Calculated properties

SrCaSn (Pnma, no. 62), Y(Sr) center, dopant: Y, 12.5% / GGA-PBEsol / calculated gap between filled and empty levels 0.000 eV
cubic gallium phosphide (110) surface, film 7.7 angstroms in thickness / GGA-PBEsol / electron affinity 4.24 eV [lab value: electron affinity = 3.74 eV ((110) face, photoemission ionisation energy less the band gap)]
MgIn2Sb (010) surface (Cm, no. 8), film 4.1 angstroms in thickness / GGA-PBEsol / work function 4.34 eV
PbGeSi6C6Sn2 (Pm, no. 6), nanosheet, 2 monolayers / DFT-LDA / density of states within about 0.2 eV of the Fermi level 0.178 states/eV per atom
2H-PbI2 (P-3m1), sheet, 2 layers / PBE0@PBE / calculated smallest direct gap 3.868 eV [lab value: bulk PbI2 (P-3m1): band gap = 2.3 eV]
SnGeS4, Al substituting for Ge in a sheet, 25% Al / HSE (remark: doubtful) / net spin moment of the cell 1 μB
NaI, (110) film, about 11 Å thick, with Ag for the outermost Na / PBE+D3(BJ) / ionization potential 6.22 eV
HfNb2VC4 (11-20) surface (R3m, no. 160), film 6.3 angstroms in thickness / GGA-PBE / density of states within about 0.2 eV of the Fermi level 0.456 states/eV per atom